Simulation summary

When FePtPd2 (Fm-3m) (under 4 GPa) is calculated with PBEsol, the net magnetic moment is 0.95 μB per atom. We ran PBE on Fe2Co2Pd3Ni (P2/m) and found that its net magnetic moment is 1.41 μB per atom. When Fe4Co3Pd (Im-3m) is calculated with PBEsol, the net magnetic moment is 2.09 μB per atom. We ran PBE+U on Eu5Re3Zn2 (I213) and found that its net magnetic moment is 3.06 μB per atom. When Mn3Ni5 (Im-3m) is calculated with PBEsol, the net magnetic moment is 1.74 μB per atom. We ran PBEsol on Co (Im-3m) and found that its net magnetic moment is 1.67 μB per atom. When it is measured, the saturation moment per atom is 1.41 μB (bcc). When LaCrGe3 (P63/mmc) is calculated with r²SCAN, the net magnetic moment is 0.36 μB per atom. In experiments on it, the saturation moment per atom is 0.25 μB (hexagonal). When PtPdCo2 (C2/m) is calculated with PBE, the net magnetic moment is 1.06 μB per atom.